First-principles data

With PBEsol, we obtain for In3Ga3As4Sb2 [P3m1] a volume of 27.4 Å³ per atom. With PET-OMat-S (machine-learned potential), we obtain for α-NaS [P-62m] a volume of 22.9 Å³ per atom. In the lab, NaS (R-3m) shows a volume of 26.23 Å³/atom (diffraction). With PBEsol, we obtain for Cd5ZnS6 [R3] (-2% equibiaxial strain in (0001)) a volume of 23.2 Å³ per atom. Calculations on Mg2CeCu9 [P6_3/mmc] with LDA yield a volume of 13.7 Å³ per atom. With LDA, we obtain for ordered RbAuI2.5Cl0.5 [Cm] a volume of 34.7 Å³ per atom. With r²SCAN, we obtain for wurtzite ZnSe [P6_3mc] a volume of 22.7 Å³ per atom. In the lab, it shows a volume of 22.39 Å³/atom (diffraction). With PBE, we obtain for CoNi4B2Si [I4/mcm] a volume of 9.5 Å³ per atom. Calculations on ordered CuS0.5Se0.5 [P3m1] with PET-OMat-S (machine-learned potential) yield a volume of 18.6 Å³ per atom. Calculations on CaSb2O6 [Fm-3m] with PBE+U yield a volume of 13.6 Å³ per atom. When CaSb2O6 (P-31m) is measured, the volume is 13.27 Å³/atom (294 K, diffraction). Calculations on Ba2LaNbO6 [C2/m] with PBEsol yield a volume of 15.8 Å³ per atom. Experiment gives Ba2LaNbO6 (C2/m) a volume of 15.61 Å³/atom (300 K, diffraction). With PET-OMat-S (machine-learned potential), we obtain for MoAl2 [I4/mmm] a volume of 15.4 Å³ per atom. With PBE, we obtain for rock-salt SrTe [Fm-3m] a volume of 38.0 Å³ per atom. Calculations on MgZnAsCl [P3m1] (4.5 GPa) with PET-MAD-S 1.6 (machine-learned potential) yield a volume of 21.7 Å³ per atom. Calculations on Ca2SbPS6 [Fm-3m] with SevenNet-0 (machine-learned potential) yield a volume of 22.9 Å³ per atom. With PET-MAD-S 1.6 (machine-learned potential), we obtain for Ga5P2As3 [I-4m2] a volume of 21.8 Å³ per atom. With PBE, we obtain for ordered Ge0.25Si0.75 [R3m] (+4.5% equibiaxial strain in (0001)) a volume of 22.9 Å³ per atom.